Computed values

LDA predicts that a free-standing 2D crystal of SnGeBi$_{4}$Te$_{8}$ (+1% uniaxial strain in its plane, at right angles to a shortest lattice vector) (remark: doubtful: the k-points may have missed a band edge, or a crossing of bands) has a theoretical band gap of 0.23 eV. PBE predicts that InGaAlN$_{3}$ in P3m1, trigonal (-1.5% biaxial strain in the (0001) plane) has a theoretical band gap of 0.63 eV. LDA (VWN) predicts that MgZnO$_{2}$ in P4/mmm, tetragonal (+2% uniaxial strain along [100], other dimensions held) has a theoretical band gap of 1.64 eV. Experiment gives Mg0.5Zn0.5O (alloy) a band gap of 4.5 eV (film, metastable solid solution). PBE0@PBE gives Ga$_{6}$PAs$_{5}$ in P3m1, trigonal a theoretical band gap of 2.02 eV. LDA gives stannite-type copper cadmium tin selenide (on the lattice of Cu2ZnSnSe4) a theoretical band gap of 0.00 eV. Experimentally, unstrained Cu2CdSnSe4 (tetragonal, I-42m) has a band gap of 0.96 eV. PBEsol0 gives tungsten disulfide in P6$_{3}$/mmc, hexagonal (+1.6% biaxial strain in the (0001) plane) a theoretical band gap of 2.03 eV. In the lab, unstrained WS2 (layer-type, P63/mmc) shows a band gap of 1.35 eV. HSE06 predicts that half-Heusler ZrCoBi has a theoretical band gap of 1.30 eV. SCAN gives Cu$_{4}$S$_{2}$SeTe in P3m1, trigonal a theoretical band gap of 0.00 eV. PBEsol predicts that Fe3Pt5 in Pm (on the lattice of Fe3Co5) has a theoretical band gap of 0.00 eV. GLLB-SC predicts that MgCdZn$_{2}$S$_{4}$ in Pm, monoclinic has a theoretical band gap of 3.35 eV. WC predicts that LiSbO$_{2}$ in P3m1, trigonal has a theoretical band gap of 1.24 eV. HSE06@PBE gives Al3PAs2 in P3m1 (+1.5% biaxial strain in the (0001) plane) a theoretical band gap of 2.06 eV. rev-vdW-DF2 predicts that NiBrI in R3m (+4.5% biaxial strain in the (0001) plane, other dimensions held) has a theoretical band gap of 0.47 eV. HSE06@PBE predicts that cadmium chloride in R$\bar{3}$m, rhombohedral has a theoretical band gap of 4.75 eV. Experiment gives CdCl2 (R-3m) a band gap of 6.4 eV (single crystal, near-normal-incidence reflectance). HSE06@PBE predicts that Sn$_{3}$GeO$_{8}$ in P2/m, monoclinic has a theoretical band gap of 2.30 eV. HSE06@PBE predicts that CO2 in Ima2 has a theoretical band gap of 9.44 eV.